formula & space group & case & theory & remark & result & experimental value \\
\hline
RuTa & P4/mmm & under biaxial strain of -2% in the (001) plane & PBE & - & perpendicular strain ε_⊥ along the (001) normal 2.535 % & - \\
ordered Ta0.5Nb0.5C & P4/mmm & under uniaxial strain of +1.5% in the [110] direction & TPSS & - & electronic density of states near the Fermi level (within about 0.2 eV) 0.338 states/eV per atom; Fermi velocity averaged over the Fermi surface 8.532 10⁵ m/s; strain energy 4.095 meV per atom; uniaxial tensile stress (negative in compression) 8.405 GPa & - \\
AlAs5Ga2In2 & R3m & - & PET-MAD-S 1.6 (machine-learned potential) & without LO-TO splitting & top zone-centre optical mode 370 cm⁻¹ & - \\
FeNaO3Tl & Fddd & - & PBE+U & - & largest on-site spin moment 4.220 μB & - \\
Ag5CdSn2 & Pmm2 & under uniaxial strain of -1% in the [100] direction & r²SCAN & - & electronic density of states near the Fermi level (within about 0.2 eV) 0.222 states/eV per atom & - \\
KScHf2O6 & Amm2 & at 5 GPa & r²SCAN & doubtful & electron effective mass m* 2.67 m_0 & - \\
CoFe2Ni & Pmma & - & PBEsol & - & ΔH_f 0.01 eV atom⁻¹ & - \\
Mn4N & Pm-3m & - & PBEsol & doubtful & V/N 10.0 Å3/atom & volume 11.57 Å³/atom (diffraction) \\
BiNa2NbO6 & R3 & - & PBEsol & - & hole effective mass (harmonic mean over directions) 3.522 m_0 & - \\
Mg3Be3Zn2S8 & C2/m & - & r²SCAN & - & V/N 17.1 Å3/atom & - \\
Hf & Im-3m & P = 2 GPa & PBE & - & electronic density of states near the Fermi level (within about 0.2 eV) 1.863 states/eV per atom; Fermi velocity averaged over the Fermi surface 4.014 10⁵ m/s; elastic constant C11 79.65 GPa; elastic constant C12 121.9 GPa; elastic constant C44 53.42 GPa & - \\
ordered Ge0.25Sn0.75 & P2/m & - & PET-OMAD-S (machine-learned potential) & - & bulk modulus K 44 GPa & - \\
MoSe3TeV & - & two-dimensional crystal & WC & doubtful & work function 5.43 eV & - \\
C3Ge2Si5 & R3m & P = 5 GPa & PBEsol & - & change in cell volume -3.647 % & - \\
CdHgSSe & P3m1 & - & RPBE & - & wavenumber of the lowest-lying optical phonon at the Brillouin zone centre (negative if imaginary) 28.31 cm⁻¹ & - \\
Co5Cu & P-6m2 & - & SevenNet-0 (machine-learned potential) & - & ΔH_f 0.02 eV atom⁻¹ & - \\